| Compound | Symmetry | System | measured | Method | Remark | Result |
|---|---|---|---|---|---|---|
| CsCl-type RuTi | - | - | formation enthalpy = -154 kJ/mol (by calorimetry) | DFT-HSE06 | - | energy of formation -1.01 eV per atom |
| tetragonal LaNSc2Zn | #123 | - | - | DFT-PBEsol | - | lowest optical phonon at the zone centre (negative if imaginary) 47.25 cm⁻¹ |
| tetragonal Ir4W | #87 | on the lattice of WPt4 | - | DFT-PBEsol | - | density of states within about 0.2 eV of the Fermi level 0.872 states/eV per atom |
| orthorhombic ClScSe | #59 | on the lattice of ScSCl | - | optPBE-vdW | - | shear modulus (Hill average) 21.80 GPa; Young's modulus (Hill average) 55.96 GPa; Poisson's ratio (Hill average) 0.284 |
| TiCo5 | F-43m | - | - | PET-OMat-S (machine-learned potential) | without LO-TO splitting | top optical phonon 390 cm⁻¹ |
| monoclinic ordered Mg0.5Zn0.5SnP2O8 | #12 | - | - | DFT-PBEsol | - | energy of formation -2.13 eV per atom |
| monoclinic C5STi6 | #12 | at 9 GPa | - | DFT-HSE06 | - | density of states within about 0.4 eV of the Fermi level 0.211 states/eV per atom |
| A7 phosphorus | #166 | +1% uniaxial strain along [1-100] | - | rev-vdW-DF2 | - | density of states within about 0.2 eV of the Fermi level 0.138 states/eV per atom; energy relative to the unstrained cell 0.566 meV/atom; uniaxial stress, positive in tension 1.012 GPa |
| rhombohedral Cu4MnSn | #160 | - | - | DFT-PBEsol | - | volume 13.5 Å³ per atom |
| vanadium(III) oxychloride (VOCl) | - | two-dimensional crystal, +2.4% biaxial strain in its plane | - | DFT-PBEsol | - | calculated band gap 0.00 eV |
| Ti3NbAl2 | P4/mmm | - | - | DFT-r2SCAN | - | density of states within about 0.2 eV of the Fermi level 0.754 states/eV per atom |
| trigonal Bi2N2Pb3Sr3 | #164 | at 3 GPa | - | PET-OMat-S (machine-learned potential) | - | volume 26.6 Å³ per atom |
| cubic SnTi3 | #221 | +1.12% shear strain between [110] and [001] | - | OFR2 | - | calculated band gap 0.00 eV |
| hexagonal CrMoN4V2 | #187 | - | - | DFT-PBEsol | - | energy of formation -0.95 eV per atom |
| monoclinic Au3Cu3Ni2 | #10 | - | - | DFT-r2SCAN | - | energy of formation 0.07 eV per atom |
| MnP-type zirconium monotelluride | - | at 2 GPa | ZrTe (Pnma) at ambient pressure: volume = 24.20 Å³/atom (293 K, diffraction) | MACE-MPA-0 (machine-learned potential) | - | volume 24.0 Å³ per atom |
| trigonal magnesium niobate (MgNb2O6) | #162 | - | MgNb2O6 (Pbcn): optical gap = 4.2 eV (single crystal, 15 K, optical absorption edge) | DFT-HSE06 | - | calculated smallest direct gap 4.884 eV |
| Ba2CdTe3 | Pnma | - | - | DFT-PBEsol | - | energy of formation -1.33 eV per atom |
| tetragonal C4MoTi3 | #139 | - | - | PET-OMAD-S (machine-learned potential) | without LO-TO splitting | top optical phonon 645 cm⁻¹ |
| orthorhombic GeHf5Sn2Zr | #38 | +2.4% uniaxial strain along [010] | - | DFT-r2SCAN | - | lattice constant a 3.772 Å; lattice constant b 13.48 Å; lattice constant c 7.580 Å; density 11.14 g/cm³; mean distance to the nearest neighbour 2.838 Å; shortest distance from Zr to its first shell of neighbours 2.695 Å |
| rhombohedral CCr2Zn | #166 | - | - | SevenNet-0 (machine-learned potential) | - | energy of formation -0.10 eV per atom |
| tetragonal HgPd2Pt5 | #139 | - | - | r2SCAN+SOC | - | calculated band gap 0.00 eV |
| rhombohedral CrF6Pb | #148 | - | - | DFT-PBEsol | - | volume 15.2 Å³ per atom |
| hexagonal PdSe2Ti6 | #189 | - | - | DFT-HSE06 | - | density of states within about 0.2 eV of the Fermi level 0.332 states/eV per atom; shear modulus (Hill average) 75.93 GPa; Young's modulus (Hill average) 194.4 GPa; elastic constant C11 253.6 GPa; elastic constant C12 108.3 GPa; elastic constant C13 95.69 GPa |
| monoclinic Mo3SSe7Ta | #6 | - | - | vdW-DF2 | - | calculated band gap 0.00 eV |
| Cu6GeO8 | Fm-3m | at 6 GPa | - | optB88-vdW | - | volume 12.3 Å³ per atom |
| C14H12N2S4 | P-1 | at 2 GPa | - | evGW0@r2SCAN | - | calculated band gap 2.50 eV |
| full-Heusler Co2FeIn | - | - | - | DFT-r2SCAN | - | elastic Debye temperature 401.0 K |
| monoclinic CuGaSTe | #9 | - | - | DFT-HSE06 | - | volume 23.0 Å³ per atom |
| monoclinic Ba2HfSe4 | #11 | +2.25% shear strain between [100] and [010] | - | DFT-HSE06 | - | calculated band gap 3.00 eV |
| Cr5B3 | I4/mcm | -1.5% biaxial strain in the (001) plane | - | r2SCAN+rVV10 | - | density of states within about 0.4 eV of the Fermi level 0.751 states/eV per atom |
| monoclinic Cs2Hg2Te3 | #12 | +3% shear strain between [100] and [010] | - | DFT-PBEsol | - | energy relative to the unstrained cell 1.163 meV/atom; shear stress 0.298 GPa |